Simulation summary

CaF2 in Fm-3m was studied in HSE03, where its calculated lowest direct band-gap energy E$_{dir}$ equals 9.486 eV. Experiment gives CaF2 (Fm-3m) a smallest direct gap of 12.1 eV (far-UV reflectance).
lanthanum orthoniobate in P$\bar{4}$m2 (on the lattice of YNbO4) was studied in hybrid DFT (HSE06), where its calculated lowest direct band-gap energy E$_{dir}$ equals 2.784 eV. When unstrained LaNbO4 (monoclinic fergusonite, C2/c) is measured, the band gap is 4.35 eV (powder, UV-vis diffuse reflectance).
Within DFT-PBEsol, SiGe in Ama2 is found to have a calculated lowest direct band-gap energy E$_{dir}$ of 0.365 eV.
niobia in P2/m (-1% uniaxial strain along [010]) was studied in DFT-PBEsol, where its calculated lowest direct band-gap energy E$_{dir}$ equals 2.622 eV. As measured, unstrained Nb2O5 (orthorhombic T-phase, Pbam) has a band gap of 3.42 eV (powder, UV-vis spectroscopy).
Within HSE06@PBE, MgZnO$_2$ in P3m1 (+1% biaxial strain in the (10-10) plane) is found to have a calculated lowest direct band-gap energy E$_{dir}$ of 3.382 eV. Experiment gives MgZnO2 (alloy, P63mc) a band gap of 4.5 eV (film).
lead sulphide in Cmcm was studied in HSEsol, where its calculated lowest direct band-gap energy E$_{dir}$ equals 1.556 eV. Experiment gives PbS (rocksalt, Fm-3m) a smallest direct gap of 0.41 eV (300 K, direct).
Within DFT-PBE, diindium pentatelluride in I4/m (+0.75% uniaxial strain along [001]) is found to have a calculated lowest direct band-gap energy E$_{dir}$ of 0.871 eV.
lanthanum orthotantalate in Cmmm (on the lattice of YTaO4) was studied in hybrid DFT (HSE06), where its calculated lowest direct band-gap energy E$_{dir}$ equals 4.584 eV.